Ga2Al3N5 (space group R3m)
functional: LDA
calculated band gap: 3.05 eV
observed: Ga2Al3N5 (alloy, P63mc): band gap = 5.0 eV (film, 10 K, band-edge photoluminescence peak)

SnSSe, two-dimensional structure, in-plane ε_xx = ε_yy = +3%
functional: HSE06@PBE
remark: doubtful
electron affinity: 5.06 eV

CoCuIn3 (space group P3m1), +2% equibiaxial strain in (11-20)
functional: PBE
volume: 19.2 Å³ per atom

Fe2Pt2Co3 (space group I4/mmm), +1.5% equibiaxial strain in (100)
functional: PBE
density of states within about 0.2 eV of the Fermi level: 1.076 states/eV per atom
spin polarisation near the Fermi level: -67.70 %
largest spin moment on one atom: 2.792 μB
energy relative to the unstrained cell: 6.121 meV/atom
mean in-plane stress, positive in tension: 5.262 GPa

orthorhombic barium titanium oxide, -1.5% equibiaxial strain in (010)
functional: rigid-ion Morse (force field)
remark: doubtful
volume: 12.6 Å³ per atom
observed: unstrained BaTiO3 (Amm2): volume = 12.87 Å³/atom (diffraction)

HgZnSeTe (space group R3m)
functional: PBE
volume: 30.1 Å³ per atom

wurtzite aluminum antimonide (space group P6_3mc)
functional: r²SCAN+D4
hole mass (harmonic mean over directions): 0.244 m_e
observed: AlSb (F-43m): hole mass = 0.4 m_e (mean value)

SnGeTe2 (space group Pmn2_1), +1.6% equibiaxial strain in (010)
functional: optB88-vdW
volume: 33.4 Å³ per atom

MnFe4Co2 (space group Fmm2), +1.6% equibiaxial strain in (001)
functional: MEAM (force field)
volume: 11.9 Å³ per atom

R8 germanium (space group R-3), under biaxial strain of +3% in the (0001) plane, other dimensions fixed
functional: PBE
density of states within about 0.2 eV of the Fermi level: 0.160 states/eV per atom
energy relative to the unstrained cell: 16.61 meV/atom
mean in-plane stress, positive in tension: 3.783 GPa

TiSn3Se8 (space group P2/m), +1.5% equibiaxial strain in (100)
functional: PBE+D3(BJ)
calculated band gap: 0.00 eV

MgZn4Se3Te2 (space group R3m), on the lattice of MgCd4Se3Te2
functional: PBEsol
remark: doubtful: the gap is so narrow that the bands may be inverted
mean electron effective mass: 0.06 electron masses

SrMnSbF (space group P4/nmm), +3% [001] uniaxial strain
functional: RPBE
largest spin moment on one atom: 3.499 μB

defect chalcopyrite HgGa2Se4 (space group I-4), -1.5% uniaxial strain along [001]
functional: MS2
calculated smallest direct gap: 1.365 eV
observed: unstrained HgGa2Se4 (thiogallate, I-4): smallest direct gap = 1.95 eV (300 K, optical)

SrPbZr2O6 (space group Pmm2), lattice fixed to that of CaPbZr2O6
functional: PBEsol
calculated band gap: 3.44 eV

WMoO6 (space group P4/n), +0.5% equibiaxial strain in (001)
functional: PBE
hole mass (harmonic mean over directions): 2.341 m_e
energy relative to the unstrained cell: 0.106 meV/atom
mean in-plane stress, positive in tension: 0.576 GPa

Sr2TiNbSe6 (space group P-3m1)
functional: PBE
remark: without LO-TO splitting
highest zone-center phonon frequency: 295 cm⁻¹

ZrMo3C2N2 (space group P-3m1), +1% equibiaxial strain in (11-20)
functional: PET-OMAD-S (machine-learned potential)
volume: 10.8 Å³ per atom

CeYCo6B4 (space group P6/mmm), +3% equibiaxial strain in (0001)
functional: PBEsol
density of states within about 0.4 eV of the Fermi level: 0.686 states/eV per atom
mean in-plane stress, positive in tension: 9.688 GPa

MnZn (space group Pm-3m)
functional: PBEsol
density of states within about 0.2 eV of the Fermi level: 0.511 states/eV per atom
mean Fermi velocity: 3.078 10⁵ m/s
spin polarisation near the Fermi level: -49.77 %
elastic constant C12: 129.4 GPa
elastic constant C44: 122.5 GPa
largest spin moment on one atom: 2.798 μB
observed: Mn0.50Zn0.50 (alloy, β1, CsCl type, Pm-3m): ordered moment = 3.4 μB (for Mn, canted, total Mn moment, neutron diffraction)

MgCd2ZnO4 (space group P3m1), +2.4% equibiaxial strain in (10-10)
functional: HSE06
calculated smallest direct gap: 1.423 eV

PbMgSSe (space group Pm)
functional: rev-vdW-DF2
lattice constant a: 4.148 Å
lattice constant b: 4.118 Å
lattice constant c: 11.61 Å
density: 5.737 g/cm³
mean distance to the nearest neighbour: 2.746 Å
β of the conventional cell: 90.13 °

CaLuNH2 (space group P-6m2)
functional: PBE+D3(BJ)
remark: doubtful: the gap is so narrow that the bands may be crossed or inverted
calculated smallest direct gap: 0.112 eV

BSb, sheet
functional: PBEsol+D3(BJ)
ionization potential: 4.54 eV